Within rVV10, GePbS2 in Amm2 is found to have an E_f of -0.51 eV per atom.
Within r²SCAN, AuBa3Ca in Pm-3m is found to have a mean atomic volume of 53.9 Å^3/atom.
Bi2O2Te in I4/mmm (-1.6% biaxial strain in the (001) plane) was studied in HSE06, where its E(ε) − E(0) equals 6.286 meV atom⁻¹ and its average in-plane normal stress (+ tensile, − compressive) equals -3.141 GPa.
BePbSb4SnZn in I-4 was studied in PET-OMat-S (machine-learned potential), where its VRH shear modulus G equals 21.20 GPa, its modulus of elasticity (Hill average) equals 54.37 GPa, its single-crystal elastic constant C11 equals 59.60 GPa, its single-crystal elastic constant C12 equals 32.78 GPa, its single-crystal elastic constant C13 equals 32.18 GPa and its single-crystal elastic constant C33 equals 61.26 GPa.
Within optB86b-vdW, ClI in Cmcm (remark: doubtful: it relaxed to a cell whose proportions differ from the given one's by over 8%) is found to have a mean atomic volume of 33.5 Å^3/atom. In experiments on ClI (P21/c), the volume is 35.72 Å³/atom (diffraction).
Within PET-MAD-S 1.6 (machine-learned potential), CdGaZn2 in P4/mmm is found to have a mean atomic volume of 17.5 Å^3/atom.
Within PBEsol, AlCu2InS2Se2 in P1 is found to have an effective mass of electrons of 0.10 m0.
NaAl2BiO6 in R3 was studied in r2SCAN+D3(BJ)-ATM (remark: doubtful), where its static k value equals 11.6.
Within LDA, HfN2Sc in P6_3/mmc is found to have an E_f of -2.28 eV per atom.
Within r²SCAN, PdTl2Br6 in Fm-3m is found to have a ⟨dNN⟩ of 2.740 Å, a length of lattice vector a of 10.30 Å and a mean radius of the first coordination shell around the bromine site of 2.481 Å.
BGa2P3 in P3m1 was studied in PBEsol, where its directionally averaged hole effective mass (harmonic mean) equals 0.240 m0, its VRH shear modulus G equals 65.54 GPa, its modulus of elasticity (Hill average) equals 161.5 GPa, its single-crystal elastic constant C11 equals 183.3 GPa and its single-crystal elastic constant C12 equals 54.03 GPa.
Within PBEsol, BaO8SSeSr in P3m1 (-1% biaxial strain in the (10-10) plane) is found to have a mean atomic volume of 17.5 Å^3/atom.
BrCl2Rb in P6_3/mmc was studied in PBEsol, where its E_f equals -1.14 eV per atom. In the lab, BrCl2Rb (phase not stated) shows a formation enthalpy of -1.26 eV/atom (298 K).
CuGeY in P6_3mc (on the lattice of YAuGe) was studied in HSE06, where its average DOS within approximately ±0.2 eV of the Fermi level equals 0.100 states/eV per atom.
Within PET-OMat-S+D3(BJ) (machine-learned potential), ordered HgS0.8Te0.2 in I-4 is found to have a lowest optical phonon frequency at Γ (imaginary shown as negative) of 20.09 cm-1.
Hg4SSe4Zn in Imm2 was studied in Stillinger-Weber (force field), where its mean atomic volume equals 26.4 Å^3/atom.